DFT results

DFT-PBE predicts that Zr2Nb7Ga (P4/mmm, #123) has a calculated E_gap of 0.00 eV. the Hubbard-I limit (on PBEsol, with multiplets scaled to measurement) predicts that Ca3SmMgCu (F-43m, #216) has a position of the empty 4f level relative to EF of 0.48 eV and a lanthanide valence in the Hubbard-I approximation of 3. DFT-HSE06 gives RaCd2As2 (I4/mmm) a calculated minimum direct energy gap of 0.50 eV, a volumetric mass density of 7.25 g/cm3 and an energy above the lowest-energy combination of other phases of 33 meV atom⁻¹. DFT-r2SCAN predicts that elpasolite-type (NH4)2NaVF6 has a volumetric mass density of 2.54 g/cm3, an energy above the lowest-energy combination of other phases of 8 meV atom⁻¹ and a crystal binding energy relative to isolated atoms of 3.89 eV atom⁻¹. DFT-PBE gives TiMnFe2Sb2 (Pmm2) a calculated E_gap of 0.00 eV. r2SCAN+rVV10 predicts that RaTiS3 (C2221) has an enthalpy of formation of -1.96 eV atom⁻¹. DFT-r2SCAN gives SrCu2Ge2 (P4/nmm, #129) a volumetric mass density of 6.49 g/cm3, a crystal binding energy relative to isolated atoms of 3.83 eV atom⁻¹ and an electronic DOS g(EF) of 0.39 per eV per atom. DFT (LDA) predicts that Ba2InO2N (Cmc21, #36) (compare: mixture) has a volume in the local-density approximation of 17.58 A^3/atom and a LDA-calculated formation enthalpy ΔHf at 0 K of -1.865 eV atom⁻¹. DFT-PBE predicts that Cs5Au2Bi (R-3m, #166) has a volumetric mass density of 4.59 g/cm3, an energy above the lowest-energy combination of other phases of 36 meV atom⁻¹, a crystal binding energy relative to isolated atoms of 1.83 eV atom⁻¹ and an electronic DOS g(EF) of 0.54 per eV per atom. r2SCAN+U predicts that SrCrVO5 (C2/c) has a volume per atom of 12.9 A^3/atom. DFT-r2SCAN gives FeSeS (Pmn21, #31) a volumetric mass density of 6.18 g/cm3 and a crystal binding energy relative to isolated atoms of 3.77 eV atom⁻¹. DFT-r2SCAN gives Co3Ni2Rh (P-62m, #189) a volume per atom of 11.3 A^3/atom. r2SCAN+rVV10 predicts that Mn4F13 (P1, #1) has a net magnetization of 0.88 μB/atom. DFT-r2SCAN predicts that tetragonal Mn2RhSn (I-4m2) has a max. atomic moment of 3.88 Bohr magnetons, a magnetisation μ0M of 0.00 T, an unsigned degree of spin polarisation at EF of 0.0 % and a lowest energy among non-FM spin configurations, referenced to FM of -136 meV per magnetic atom. Experimentally, it has an ordered moment of 3.47 μB (inverse tetragonal Heusler, for Mn, 1.8 K, powder neutron diffraction) and a saturation moment per atom of 0.4925 μB (inverse tetragonal Heusler, 1.8 K, SQUID magnetometry). DFT-r2SCAN gives Rh2FeSn (I4/mmm, #139) a max. atomic moment of 3.38 Bohr magnetons, a magnetisation μ0M of 0.81 T, an unsigned degree of spin polarisation at EF of 8 % and a lowest energy among non-FM spin configurations, referenced to FM of 101 meV per magnetic atom. In experiments on it, the saturation moment per atom is 0.76 μB (tetragonally distorted Heusler, from low-field study). r2SCAN+D3 predicts that OsC2O2I3 (P1) has a volume per atom of 28.2 A^3/atom. DFT-r2SCAN predicts that AgI (Pnma, #62) has a volumetric mass density of 5.72 g/cm3, an energy above the lowest-energy combination of other phases of 35 meV atom⁻¹ and a crystal binding energy relative to isolated atoms of 2.34 eV atom⁻¹. Experimentally, AgI (iodyrite, hexagonal, P63mc) has a density of 5.69 g/cm³ (specific gravity). Experimentally, AgI (phase not stated) has a cohesive energy of 108.5 kcal/mol (298 K). r2SCAN+rVV10 gives MgSO3·5H2O (P1, #1) an enthalpy of formation of -1.32 eV atom⁻¹. r2SCAN+U predicts that Er2CoPa4O14 (C2/m, #12) (remark: 4f moments left out) has a max. atomic moment of 2.72 Bohr magnetons, a magnetisation μ0M of 0.00 T and a lowest energy among non-FM spin configurations, referenced to FM of -1.1 meV per magnetic atom. r2SCAN+rVV10 gives ScCr3S6 (R-3, #148) a volume per atom of 18.1 A^3/atom. r2SCAN+rVV10 gives CdSiTe3 (C2/m, #12) a volumetric mass density of 5.07 g/cm3, an energy above the lowest-energy combination of other phases of 54 meV atom⁻¹ and a crystal binding energy relative to isolated atoms of 2.91 eV atom⁻¹. DFT-HSE06 gives RbSn2IF4 (C2/m, #12) a net magnetization of 0.00 μB/atom. r2SCAN's bands with HSE06's correction to the gap (with spin-orbit coupling) predicts that LiZrIrSn (F-43m, #216) (temperature: 300, doping: 20) has a calculated Eg with SOC (negative values indicate band overlap) of 2.14 eV. DFT-r2SCAN predicts that GdCuGa3 (I4mm, #107) has a volume per atom of 17.8 A^3/atom. Experiment gives it a volume of 17.87 Å³/atom (293 K, diffraction).